Simulation summary

Within HSE06, Sr₂NI (space group R3̄m, #166) is found to have a computed energy gap of 2.8 eV.
CuMgFeF₆ (space group P4₂nm, #102) was studied in HSE06, where its computed energy gap equals 1.3 eV.
Li₃IrO₄ (space group C2/m, #12) was studied in HSE06, where its computed energy gap equals 2.2 eV.
KLiMg2Br6 (space group C2/c) was studied in r²SCAN+rVV10, where its computed energy gap equals 4.7 eV.
Within HSE06, Sr2CaV2O8 (space group R-3m) is found to have a computed energy gap of 5.2 eV.
VRuAs (space group F-43m) was studied in HSE06, where its computed energy gap equals 1.2 eV.
Within GW (G0W0 from r²SCAN), CdIn₂Se₄ (space group I4̄2m, #121) is found to have a computed energy gap of 1.9 eV. When CdIn2Se4 (P-42m) is measured, the band gap is 1.55 eV (photocurrent spectral response in a photoelectrochemical cell).
Within HSE06, MgCoMn₃O₈ (space group R3̄m, #166) is found to have a computed energy gap of 2.6 eV.
Within GW (G0W0 from r²SCAN), ZnS (space group P3m1, #156) is found to have a computed energy gap of 3.7 eV. When ZnS (phase not stated) is measured, the band gap is 3.68 eV (bulk, approximate value).
Within HSE06, CaEu₂SbO₆ (space group P2₁/c, #14) is found to have a computed energy gap of 0.0 eV.
VPd2Pt3 (space group P21/m) was studied in r2SCAN, where its computed energy gap equals 0.0 eV.
Within HSE06, KSn2(PO4)3 (space group R-3c) is found to have a computed energy gap of 5.3 eV.
Within HSE06, PdRhTe (space group P2₁/m, #11) is found to have a computed energy gap of 0.0 eV.
Ag₃AsSe₃ (space group R3c, #161) was studied in GW (G0W0 from r²SCAN), where its computed energy gap equals 1.6 eV.
Within r²SCAN+U, K₂NpPuBr₈ (space group P1̄, #2) is found to have a computed energy gap of 1.5 eV.
Ba2FeCmO6 (space group Fm-3m) was studied in r²SCAN+U, where its computed energy gap equals 0.0 eV.